Simulation summary

Crystal	Symmetry	lab value	Functional	Result
SrCuAl	P4/nmm	-	DFT-r2SCAN	absorption cross section per unit volume of a small sphere in water from 400 to 700 nm 32 μm²/μm³; absorption cross section per unit volume of a small sphere in water from 700 to 1350 nm 5.8 μm²/μm³
caesium cadmium nitrite	R3	volume = 14.77 Å³/atom (diffraction)	DFT-r2SCAN	mean atomic volume 15 Å³ per atom
Au₃Sn₂Bi₂	C2/m	-	r2SCAN+rVV10	density of states at the Fermi energy 0.35 per eV per atom
SrRuSn3	I4mm	-	DFT-r2SCAN	minimum ruthenium–tin bond distance d_min 2.53 Å; minimum strontium–tin bond distance d_min 3.50 Å